Simulation summary

GGA-PBE predicts that ZrTi₂TaVN₅ [Imm2, No. 44] has a volume per atom of 10.3 Å³/atom.
HSE predicts that a sheet of ZrSnS₄ [P2/m, No. 10] (4 ML) has a valence band maximum below the vacuum level of 7.04 eV.
PET-OMat-S (machine-learned potential) gives PdPt₃Hg₂Te₆ [P3̄m1, No. 164] a B0 of 52 GPa.
AM05 predicts that the point defect Bi_Te in zinc-blende HgTe (12.5% Bi doping) has a calculated electronic gap between occupied and empty levels of 0.000 eV.
r2SCAN+SOC predicts that the (110) surface of SrCu₂Sb₂ [P4/nmm, No. 129] (9.0-Å-thick slab) (remark: doubtful: it includes the strain energy of another functional's geometry) has a surface formation energy of 0.65 J m⁻².
optB88-vdW predicts that ordered Sn₀.₃₇₅Si₀.₆₂₅ [Pm, No. 6] has a ΔHf of 0.18 eV per atom.
GGA-PBEsol gives a neutral Zn vacancy (site 3 of 3) in Zn3TeO6 [R3] (40-atom cell) a calculated widest gap in the density of states around EF of 1.317 eV and a calculated electronic gap between occupied and empty levels of 0.000 eV.
r²SCAN gives the point defect V_Sb× in ordered AlSb₀.₅As₀.₅ [P4̄m2, No. 115] (32-atom supercell) a calculated widest gap in the density of states around EF of 0.685 eV and a calculated electronic gap between occupied and empty levels of 0.000 eV.
GGA-PBEsol predicts that a neutral H interstitial in CdZnW2O8 [P2] (24-atom cell) (remark: doubtful) has a highest spin magnetic moment among all atomic sites of 0.655 μB.
PBE+D3(BJ) predicts that MoSeTe [R3m, No. 160] has a B0 of 53 GPa.
SevenNet-0 (machine-learned potential) gives the (010) surface of PtNiSi₂ [Pmc2₁, No. 26] (5.7-Å-thick slab) a surface formation energy of 1.62 J m⁻².
When LuAu (Pm-3m) is measured, the volume is 21.35 Å³/atom (diffraction). GGA-PBE predicts that B2 LuAu [Pm3̄m, No. 221] has a volume per atom of 22.1 Å³/atom.
r²SCAN predicts that the (110) surface of MoB [I4₁/amd, No. 141] (5.5-Å-thick slab) has a density of states within about 0.4 eV of the Fermi energy of 0.491 states/eV per atom.
HSE gives ordered Sc₀.₅Al₀.₅N [P4/mmm, No. 123] a calculated Eg of 1.82 eV.
GGA-PBEsol predicts that the point defect Zr_Y in YScInN₃ [P3m1, No. 156] (1 out of 4) has a calculated widest gap in the density of states around EF of 0.924 eV and a calculated electronic gap between occupied and empty levels of 0.000 eV.
Measurements on Ga0.5Al1.5O3 (alloy, R-3c) find a band gap of 7.88 eV (film, XPS energy-loss onset). HSE gives the point defect Ge_Al (site 2 of 3) in ordered Ga₀.₅Al₁.₅O₃ [R3, No. 146] (1 out of 12) a calculated widest gap in the density of states around EF of 3.725 eV, a calculated electronic gap between occupied and empty levels of 1.172 eV, a total spin moment per cell of 0.988 μB and a highest spin magnetic moment among all atomic sites of 0.363 μB.